DFT results

We ran HSE06+D3(BJ) on VF5 (space group Cc) and found that its computed energy band gap is 5.30 eV.

We ran LDA on InScYN₃ (space group I4mm, No. 107) (biaxially strained by -0.8% in the (001) plane) and found that its strain energy per atom is 1.731 meV/atom and its average in-plane normal stress (+ tensile, − compressive) is -2.804 GPa.

When Au2AgIn (space group P4/mmm) is calculated with SCAN+rVV10, the volume per atom is 17.8 Å^3/atom.

When Ir2CoAl3 (space group P4/mmm) is calculated with HSE06, the formation enthalpy is -0.99 eV atom⁻¹.

We ran r²SCAN on VTi₄C₄ (space group I4/m, No. 87) (cell parameters taken from Ti₄HfC₄) and found that its average nearest-neighbor distance is 2.074 Å and its V-site bond length averaged over the 4 nearest neighbours is 2.140 Å.

When Ag2GaAlO4 (space group P-3m1) is calculated with PBEsol0, the computed energy band gap is 3.09 eV.

When SnPb₇Se₈ (space group Fm3̄m, No. 225) is calculated with r2SCAN+rVV10+SOC, the volume per atom is 28.5 Å^3/atom.

We ran rigid-ion Morse (force field) on rock-salt BaO (space group Fm3̄m, No. 225) and found that its volume per atom is 20.8 Å^3/atom.

When NbS (space group I4₁md, No. 109) is calculated with r2SCAN+SOC, the volume per atom is 15.6 Å^3/atom. Measurements on NbS (P-6m2) find a volume of 15.55 Å³/atom (diffraction).

We ran r2SCAN+SOC on Cd2HgZn3Te6 (space group P3m1) and found that its formation enthalpy is -0.48 eV atom⁻¹.

We ran r²SCAN on In3As2Sb (space group P3m1) and found that its volume per atom is 30.7 Å^3/atom.

When ordered Hf₂AlSi₁.₅Ge₀.₅ (space group Cm, No. 8) is calculated with PET-OMAD-S (machine-learned potential), the arithmetic mean of the Voigt and Reuss shear moduli is 72.46 GPa, the isotropic Young's modulus in the Voigt–Reuss–Hill (VRH) scheme is 183.3 GPa, the ω_max(Γ) of the simulation cell is 440.5 1/cm, the E_mix (ref. Hf₂AlSi₂ and Hf₂AlGe₂, both Immm) is 3.259 meV/atom, the polycrystalline Poisson's ratio ν (Hill average) is 0.265 and the polycrystalline longitudinal elastic wave velocity vl is 4.956 km/s.

When InScCu4 (space group F-43m) is calculated with MS0, the formation enthalpy is -0.34 eV atom⁻¹.

We ran GGA-PBEsol on LuSc2InN4 (space group I4/mmm) and found that its CBM effective mass is 0.28 m0.

When In₂AgNaS₄ (space group I4̄, No. 82) is calculated with r2SCAN+rVV10, the volume per atom is 25.2 Å^3/atom.

When VCo (space group Pm3̄m, No. 221) is calculated with HSE06, the formation enthalpy is -0.30 eV atom⁻¹.

When Hf2SbAsBi2 (space group P4mm) is calculated with r²SCAN, the mass density is 10.74 g/cm³, the average nearest-neighbor distance is 2.866 Å, the average distance from As to its 5 nearest neighbors is 3.001 Å and the average distance from Sb to its 5 nearest neighbors is 3.001 Å.

When Al₂GaBN₄ (space group I4̄2m, No. 121) (at 9 gigapascals) is calculated with r²SCAN, the computed energy band gap is 3.68 eV.

We ran r²SCAN on Tl₂PdF₆ (space group Fm3̄m, No. 225) (uniaxial strain ε = -2.25% along [110]) and found that its volume per atom is 17.2 Å^3/atom.

When AlKGeO₄ (space group I4̄, No. 82) is calculated with RS-DDH, the computed smallest direct gap is 8.178 eV.

We ran GGA-PBEsol on ZnPt₂Fe (space group P4/mmm, No. 123) and found that its lowest optical phonon frequency at Γ (imaginary shown as negative) is 82.54 1/cm.

We ran PET-MAD-S 1.6 (machine-learned potential) on ZnCuAs (space group P6₃mc, No. 186) (+2.4% (112̄0) biaxial strain, out-of-plane dimension fixed) (remark: without LO-TO splitting) and found that its highest Γ-point phonon frequency is 218 1/cm.

We ran vdW-DF2 on CuLaAl₂ (space group F4̄3m, No. 216) (remark: doubtful: it includes the strain energy of another functional's geometry) and found that its formation enthalpy is -0.19 eV atom⁻¹.

When ordered RbAgSe₀.₅Te₀.₅ (space group P6̄m2, No. 187) (biaxially strained by -1% in the (101̄0) plane) is calculated with LDA, the volume per atom is 29.0 Å^3/atom.

When ordered AlP₀.₈As₀.₂ (space group Imm2, No. 44) is calculated with r²SCAN, the computed energy band gap is 1.76 eV.

We ran r²SCAN on pyrochlore Sc₂Si₂O₇ (biaxially strained by -2% in the (111) plane) (remark: without LO-TO splitting) and found that its highest Γ-point phonon frequency is 931 1/cm.

We ran HSE06 on In₅N₃P₂ (space group R3̄m, No. 166) and found that its computed energy band gap is 0.00 eV.

When Ag₂PdBa (space group R3̄m, No. 166) is calculated with LDA (remark: without LO-TO splitting), the highest Γ-point phonon frequency is 189 1/cm.

When BiScSe₃ (space group P2₁/m, No. 11) is calculated with GGA-PBEsol, the formation enthalpy is -1.01 eV atom⁻¹.

When Ru₃Mo (space group P6₃/mmc, No. 194) is calculated with vdW-DF3-opt1, the volume per atom is 13.9 Å^3/atom.

We ran GGA-PBEsol on ZnCaOSe (space group P6₃mc, No. 186) and found that its reciprocal of the direction-averaged inverse hole effective mass is 0.359 m0, its arithmetic mean of the Voigt and Reuss shear moduli is 31.55 GPa, its isotropic Young's modulus in the Voigt–Reuss–Hill (VRH) scheme is 81.92 GPa, its second-order elastic constant C11 is 123.0 GPa and its second-order elastic constant C12 is 54.11 GPa.

When AuLiCl₂ (space group I4̄2d, No. 122) is calculated with TASK, the computed smallest direct gap is 2.226 eV.